First-principles data

r2SCAN meta-GGA predicts that Nb2WMo in Fm-3m has a spectral bandwidth of optical hyperbolicity of 0.00 eV, a CIELAB chroma of 2, a lightness index L* of 78.6, a CIE a* of 2, a b* value of -1 and a minimum principal-axis plasma energy ħω_p,min of 8.17 eV. Meep, on r2SCAN+U with the gap of HSE06 predicts that Cu5Li2Si4O14 in P-1 has a WGP extinction ratio at 193 nm of 6.2 dB and a WGP transmission T (λ = 193 nm) of 63 %. r2SCAN meta-GGA gives TaPd9Sn2 in P4/mmm a magnetic moment of 0.0 Bohr magnetons per atom. r2SCAN+rVV10 gives monoclinic ScBiO3 a B_0 of 103 GPa. r2SCAN meta-GGA predicts that InY3N in Pm-3m has an electron–phonon coupling constant times mean square phonon energy (r2SCAN, including any spin–orbit correction) of 162 meV² and an ω_log (r2SCAN, with any SOC correction) of 21.4 meV. r2SCAN, from the optical spectrum predicts that inverse perovskite AlTi3N has an intraband plasma energy ħω_p of 2.14 eV. r2SCAN meta-GGA gives the (0001) surface of MnCoGa in P-3m1 an E_vac − E_F of 3.7 eV. r2SCAN meta-GGA predicts that Si3As4 in P-43m has a theoretical density of 4.22 g/cm^3, an E_compound − E_competing phases of 68 meV atom⁻¹ and a cohesive energy E_c of 3.69 eV/atom. r2SCAN meta-GGA predicts that NiTeO4 in P21/c (temperature: 750) (remark: without scattering by spins) has a maximum directional lattice thermal conductivity at 750 K from the Boltzmann transport equation with r2SCAN of 8.96 W/(m K), an average lattice thermal conductivity κ_L at 750 K without isotope scattering (Boltzmann transport equation, r2SCAN) of 6.90 W/(m K), an aa component of the lattice thermal conductivity tensor at 750 K (BTE with r2SCAN force constants) of 5.71 W/(m K), a r2SCAN lattice thermal conductivity κ_L in the b direction at 750 K from the phonon Boltzmann equation of 5.88 W/(m K) and a c-axis κ_lat at 750 K from first-principles Boltzmann transport (r²SCAN) of 8.29 W/(m K). G₀W₀@r2SCAN (with r2SCAN's spin-orbit coupling added) gives InMg2SbN4 in Pmn2_1 a calculated difference between the direct and fundamental band gaps (G0W0+SOC) of 0.00 eV. Meep, on r2SCAN predicts that ordered PrTe0.75Se0.25 in R-3m has a WGP extinction ratio at 365 nm of 9.2 dB and a WGP transmission T (λ = 365 nm) of 78 %. HSE06 hybrid DFT gives Ga2CuAsTe2 in I-4m2 a calculated direct gap E_g^dir of 0.86 eV, a theoretical density of 5.68 g/cm^3 and an E_compound − E_competing phases of 18 meV atom⁻¹. r2SCAN meta-GGA predicts that Ba4GaO in Cmcm (remark: the magnetic order is undecided) has a maximum magnetic moment on an individual atom of 0.09 μB, a volume magnetization μ_0M of 0.01 T and a spin polarization ratio at the Fermi energy (absolute value) of 64 %. r2SCAN meta-GGA predicts that the Mn6ScGe6(0001) surface in P6/mmm has an E_vac − E_F of 5.0 eV. r2SCAN meta-GGA predicts that olivine Mn2GeS4 has a formation energy from the elements of -0.8 eV/atom. r2SCAN meta-GGA gives RuNiSe4 in P2_1/c a B_0 of 106 GPa. r2SCAN+rVV10 gives ZrGeTe4 in Cmc2_1 a shear modulus μ of 20 GPa and an E-modulus of 49 GPa. perturbation theory (r2SCAN) gives Y3InS6 in R3 an ε_∞ (AMSET input) of 6.1. r2SCAN+rVV10 gives the (031) surface of SiSeS in Ima2 a γ_surf of 0.1 J m-2. When CrYB4 (Pbam) is measured, the volume is 9.87 Å³/atom (diffraction). r2SCAN meta-GGA gives CrYB4 in Pbam a volume of 10 Å³/atom. r2SCAN meta-GGA predicts that Sn3Ti2 in Cmce has an RMS Fermi velocity v_F,rms of 3.10 10⁵ m/s, an ω_p,a of 2.14 eV, a ħω_p,b of 1.70 eV and a plasma frequency for light polarized along c of 2.67 eV. HSE06 hybrid DFT gives Bi2Te in P-3m1 a calculated VBM–CBM gap of 0.0 eV. r2SCAN meta-GGA predicts that TiFeBiSrO6 in R3 has a formation energy from the elements of -2.4 eV/atom. r2SCAN meta-GGA gives ZnTbSbO in P4/nmm a theoretical density of 7.68 g/cm^3 and an E_compound − E_competing phases of 9 meV atom⁻¹.